{"compound": "holmium phosphate (HoPO₄)", "space_group": "I4₁/amd", "method": "r2SCANh", "remark": "4f levels left out", "calculated min. direct gap [eV]": 7.91}
{"compound": "cesium silver antimony chloride double perovskite", "method": "HSEsol", "calculated min. direct gap [eV]": 3.18}
{"compound": "δ-yttrium sulfide", "space_group": "P2₁/m", "method": "PBE0", "calculated min. direct gap [eV]": 3.08, "measured": "band gap 2.58 eV (monoclinic)"}
{"compound": "ThOSe", "space_group": "P4/nmm", "system": "on the r2SCAN structure", "method": "B3LYP", "calculated min. direct gap [eV]": 2.18, "measured": "band gap 1.65 eV (single crystal, single-crystal optical absorption)"}
{"compound": "Tl₂TeBr₆", "space_group": "P4/mnc", "system": "on the r2SCAN+rVV10 structure", "method": "HISS", "calculated min. direct gap [eV]": 3.06, "measured": "optical gap 2.06 eV (optical)"}
{"compound": "chalcopyrite silver indium selenide", "space_group": "I4̄2d", "system": "on the r2SCAN+rVV10 structure", "method": "HSE06 with spin-orbit coupling", "calculated min. direct gap [eV]": 0.87, "measured": "band gap 1.2 eV (chalcopyrite, direct)"}
{"compound": "antimony sulfobromide (SbSBr)", "space_group": "Pnma", "system": "on the r2SCAN+rVV10 structure", "method": "evGW0", "calculated min. direct gap [eV]": 2.93, "measured": "band gap 2.2 eV (single crystal, photoconductivity spectrum)"}
{"compound": "BaHgS₂", "space_group": "Pmc2₁", "method": "revPBE+D3", "calculated min. direct gap [eV]": 1.28}
{"compound": "cadmium antimonide (CdSb)", "space_group": "Pbca", "method": "B3LYP", "calculated min. direct gap [eV]": 0.95}
{"compound": "NbS₂Cl₂", "space_group": "C2/m", "system": "on the r2SCAN+rVV10 structure", "method": "G₀W₀@r2SCAN", "calculated min. direct gap [eV]": 2.85}
{"compound": "Na₃MoO₄Cl", "space_group": "P4/nmm", "system": "on the r2SCAN structure", "method": "G₀W₀@r2SCAN, plus r2SCAN's shift by spin-orbit coupling", "calculated min. direct gap [eV]": 7.59}
{"compound": "KCu₃S₂", "space_group": "C2/m", "method": "r2SCANh", "calculated min. direct gap [eV]": 1.51, "measured": "band gap 1.46 eV (powder, UV-vis absorption)"}